Computed values

At the PBEsol level, EuPtAs2 in Cmcm shows a theoretical E_gap of 0.00 eV. According to PBEsol, tetragonal dicobalt boride in I4/mcm, #140 (under uniaxial strain of -0.5% in the [110] direction) has an electronic DOS in a window of about ±0.2 eV centered on the Fermi energy of 1.034 states/eV per atom, a spin polarization near the Fermi level of -48.99 %, a max. atomic spin moment m_s of 0.960 Bohr magnetons, a strain energy per atom of 0.170 meV per atom and a tension-positive uniaxial stress of -1.593 GPa. Experiment gives unstrained Co2B (tetragonal I4/mcm) an ordered moment of 0.76 μB (for Co, magnetization). At the r²SCAN level, cubic ZnIr2Ge in Fm-3m, #225 (remark: doubtful) shows a mass per unit volume of 15.68 g/cm^3. At the PET-OMat-S (machine-learned potential) level, Zr3Ti2VCu2 in C2 shows a VRH shear modulus G of 43.68 GPa, a Hill-averaged Young's modulus of 114.5 GPa, a Poisson's ratio from the Hill-averaged bulk and shear moduli of 0.311, a polycrystalline longitudinal elastic wave velocity v_l of 4.947 km s⁻¹, a v_t (polycrystal) of 2.592 km s⁻¹ and a Debye temperature from elastic constants of 332.6 K. At the WC level, orthorhombic ordered Ta0.5Nb0.5N in Imm2, #44 (ε_biax = -2% in the (001) plane) shows a theoretical E_gap of 0.21 eV. At the LAK level, tetragonal MgAu8 in I4/mmm, #139 shows an electronic DOS in a window of about ±0.2 eV centered on the Fermi energy of 0.301 states/eV per atom. According to rev-vdW-DF2, ScAgP2Se6 in P-31c has an average volume per atom of 24.2 Å³ per atom. According to PET-OMat-S (machine-learned potential), NiZnAs in F-43m has a compression modulus of 110 GPa. At the HSEsol level, tetragonal Ti4CoCu8Al3 in P4/mmm, #123 (at 8 GPa) (remark: doubtful: the cell isn't fully relaxed) shows an electronic DOS in a window of about ±0.4 eV centered on the Fermi energy of 0.389 states/eV per atom, a spin polarization near the Fermi level of 6.13 % and a max. atomic spin moment m_s of 2.185 Bohr magnetons. At the r²SCAN level, orthorhombic Ba5ZnCd5 in Amm2, #38 (ε_biax = -1% in the (001) plane) shows an electronic DOS in a window of about ±0.4 eV centered on the Fermi energy of 0.866 states/eV per atom, a strain energy per atom of 0.900 meV per atom and a mean in-plane normal stress in the tension-positive convention of -0.384 GPa. According to MEAM (force field), hexagonal close-packed nickel (ε_biax = -3% in the (10-10) plane) has a strain energy per atom of 24.04 meV per atom and a mean in-plane normal stress in the tension-positive convention of -12.26 GPa. According to PET-MAD-S 1.6 (machine-learned potential), triclinic Al3GaP4S12Se4 in P1, #1 (ε_biax = -0.5% in the (001) plane) has an average volume per atom of 23.8 Å³ per atom. At the WC level, orthorhombic lutetium sesquioxide in Cmcm, #63 (ε_biax = -2% in the (010) plane) shows a theoretical E_gap of 2.26 eV. In experiments on unstrained Lu2O3 (cubic, Ia-3), the band gap is 5.8 eV. At the BLYP level, Pb3HgSe4 in P4/mmm shows a theoretical E_gap of 0.00 eV. At the RPA@r2SCAN level, trigonal TaWSi2C4 in P3m1, #156 shows a formation energy from the elements of 0.10 eV atom⁻¹. At the PBEsol level, trigonal Pt9LiAg2 in P-3m1, #164 (ε_biax = +1.6% in the (0001) plane) shows an average volume per atom of 15.1 Å³ per atom. According to vdW-DF-cx, tetragonal PtGeO2 in P4/nmm, #129 has a theoretical E_gap of 0.00 eV. According to PBEsol, monoclinic GeSn8C in Cm, #8 has an electronic DOS in a window of about ±0.2 eV centered on the Fermi energy of 0.142 states/eV per atom. At the GW (G₀W₀@PBEsol) level, monoclinic GaSeBr7 in Pc, #7 shows a theoretical minimum direct band gap of 3.807 eV. According to PBEsol, tetragonal Co2FeB2 in P4/mbm, #127 (lattice fixed to that of W2FeB2) (remark: doubtful) has a magnetocrystalline anisotropy energy (MAE, easy axis positive) of 0.019 meV per atom and a magnetocrystalline anisotropy energy per unit volume (positive values favor an easy axis) of 0.294 MJ/m³. According to r²SCAN, IrAlO4 in I41md has an average volume per atom of 9.7 Å³ per atom. According to MACE-MPA-0 (machine-learned potential), tetragonal InPb2 in I4/mmm, #139 has a compression modulus of 36 GPa. At the SevenNet-0 (machine-learned potential) level, tetragonal CrCo3 in I4/mmm, #139 shows a softest optical mode frequency at q = 0 (negative if unstable) of 131.9 cm⁻¹. At the HSE06 level, hexagonal ZrRhAl in P-62m, #189 shows an average volume per atom of 17.0 Å³ per atom.